Computed values

La4MgOS6 (P63mc) / r2SCAN meta-GGA / cell volume per atom: 22.4 Å^3/atom
ordered AlP0.8Sb0.2 (I-4) / GFN1-xTB (tight binding) / cell volume per atom: 21.9 Å^3/atom
HfTa2Nb3C6 (Cm), +1.5% (100) biaxial strain / PET-MAD-S 1.6 (machine-learned potential) / cell volume per atom: 11.6 Å^3/atom
Fe3AlO6 (R3) / rigid-ion Morse (force field) / cell volume per atom: 9.2 Å^3/atom
GeSi3O8 (P2/m), +1% biaxial strain in the (001) plane / PET-OMat-S (machine-learned potential) / cell volume per atom: 8.5 Å^3/atom
Sr2CuO3 (Immm), +0.75% uniaxial strain along [010] / r2SCAN meta-GGA / cell volume per atom: 14.6 Å^3/atom [experiment: unstrained Sr2CuO3 (Immm): volume 14.54 Å³/atom (diffraction)]
beta-Ge3N4 (P63/m), +3.6% uniaxial strain along [1-100] / DFT (PBEsol) / cell volume per atom: 12.5 Å^3/atom
Sr2HfZrO6 (P4/mmm) / DFT (PBEsol) / cell volume per atom: 14.0 Å^3/atom